Calculated properties

GGA-PBEsol gives InCu7O4 in P2/m a formation energy of -0.4 eV per atom.

MACE-MPA-0 (machine-learned potential) predicts that monoclinic ZrVSi₄ in P2, No. 3 has a shear modulus (Hill average) of 104.7 GPa, a Young's modulus (Hill average) of 259.0 GPa, a Poisson's ratio (Hill average) of 0.237, a longitudinal speed of sound in a polycrystal of 7.917 km/s, a transverse speed of sound in a polycrystal of 4.646 km/s and an elastic Debye temperature of 628.4 K.

PET-OMAD-S (machine-learned potential) predicts that trigonal Ni₂Al in P-3m1, No. 164 (biaxial ε∥ = -1%, (11-20) plane) has an energy relative to the unstrained cell of 2.438 meV/atom and a mean in-plane stress, positive in tension of -3.536 GPa.

revPBE gives cubic FeIr₃ in Pm-3m, No. 221 (remark: not the ground state) a bulk modulus of 274 GPa.

GGA-PBE gives a 2D sheet of nickel(II) telluride (in-plane εxx = εyy = +1.2%) a work function of 4.4 eV.

PET-MAD-S 1.6 (machine-learned potential) gives Ga2AlP3 in I-4m2 (-1.6% biaxial strain in the (001) plane) (remark: without LO-TO splitting) a highest zone-center phonon of 455 cm⁻¹.

GGA-PBE gives cubic ordered Ca₀.₂₅Sr₀.₇₅ in Pm-3m, No. 221 a volume of 51 Å³ per atom.

PET-MAD-S 1.6 (machine-learned potential) gives W3MoS12 in P4 (remark: doubtful: it relaxed to a cell whose proportions differ from the given one's by over 8%) a volume of 23 Å³ per atom.

r²SCAN predicts that orthorhombic TlCoTiO₄ in Pnma, No. 62 has a largest spin moment on one atom of 2.750 μB.

HSE predicts that rhombohedral FeVO₃ in R3c, No. 161 has a largest spin moment on one atom of 3.910 μB.

As measured, InSb0.5As0.5 (alloy, zinc blende, F-43m) has a band gap of 0.11 eV (film, 5 K, magneto-infrared transmission). PBE0 predicts that tetragonal ordered InSb₀.₅As₀.₅ in P-4m2, No. 115 has a calculated band gap of 0.7 eV.

GGA-PBE gives rhombohedral ordered Ge₀.₂Si₀.₈C in R3m, No. 160 a hole mass (harmonic mean over directions) of 0.580 m_e.

GGA-PBEsol predicts that rhombohedral BaFe₂HfO₆ in R32, No. 155 has a magnetic moment of 0.6 μB per atom.

PET-OMat-S (machine-learned potential) gives orthorhombic Hg₃S₂Se in Imm2, No. 44 (using the Cd₃S₂Se cell parameters) a shear modulus (Hill average) of 15.83 GPa, a Young's modulus (Hill average) of 43.23 GPa, a Poisson's ratio (Hill average) of 0.365, a longitudinal speed of sound in a polycrystal of 3.147 km/s, a transverse speed of sound in a polycrystal of 1.449 km/s and an elastic Debye temperature of 161.3 K.

Measurements on SiC (P63mc) find a C44 of 168 GPa (6H, 70 to 300 K). GFN1-xTB (tight binding) predicts that 6H-silicon carbide in P6₃mc, No. 186 has an elastic constant C44 of 116.3 GPa.

RPBE predicts that trigonal PdCuIn in P3m1, No. 156 (using the AuCuIn cell parameters) has a calculated band gap of 0.0 eV.

Experimentally, unstrained SrTiO3 (Pm-3m) has a volume of 11.91 Å³/atom (diffraction). GGA-PBE predicts that cubic SrTiO3 in Pm-3m (+2% biaxial strain in the (111) plane) has a volume of 13 Å³ per atom.

r2SCAN+D3(BJ) gives monoclinic ordered Ba₀.₅Sr₀.₅BiSb in Cm, No. 8 (remark: doubtful: it includes the strain energy of another functional's geometry) a formation energy of -0.7 eV per atom.

MACE-MPA-0 (machine-learned potential) gives AuCuO4 in Amm2 (remark: doubtful: it relaxed to a cell whose proportions differ from the given one's by over 8%) a lowest optical phonon at the zone centre (negative if imaginary) of 15.24 cm⁻¹.

GGA-PBEsol gives trigonal Ba₂SbNbTe₆ in P-3m1, No. 164 a volume of 33 Å³ per atom.

rev-vdW-DF2 gives SnGe3Se4 in Pm (-3.6% uniaxial strain along [010]) a lattice constant a of 4.573 Å, a lattice constant b of 3.821 Å, a lattice constant c of 11.18 Å, a density of 5.546 g/cm³, a mean distance to the nearest neighbour of 2.607 Å and a shortest distance from Ge to its first shell of neighbours of 2.576 Å.

As measured, VC (Fm-3m) at ambient pressure has a volume of 9.14 Å³/atom (diffraction). GGA-PBE predicts that rock salt vanadium carbide in Fm-3m, No. 225 (under an applied pressure of 12 GPa) has a volume of 9 Å³ per atom.

PBE+D3(BJ) predicts that monoclinic Bi₄Sb₂Te₉ in C2/m, No. 12 (under uniaxial strain of -4.5% in the [010] direction) has an energy relative to the unstrained cell of 11.21 meV/atom and a uniaxial stress, positive in tension of -2.474 GPa.

CHGNet 0.3.0 (machine-learned potential) gives cubic yttrium monoxide in F-43m, No. 216 ((110)-plane biaxial strain: +2%, cell clamped out of plane) an energy relative to the unstrained cell of 6.061 meV/atom and a mean in-plane stress, positive in tension of 2.960 GPa.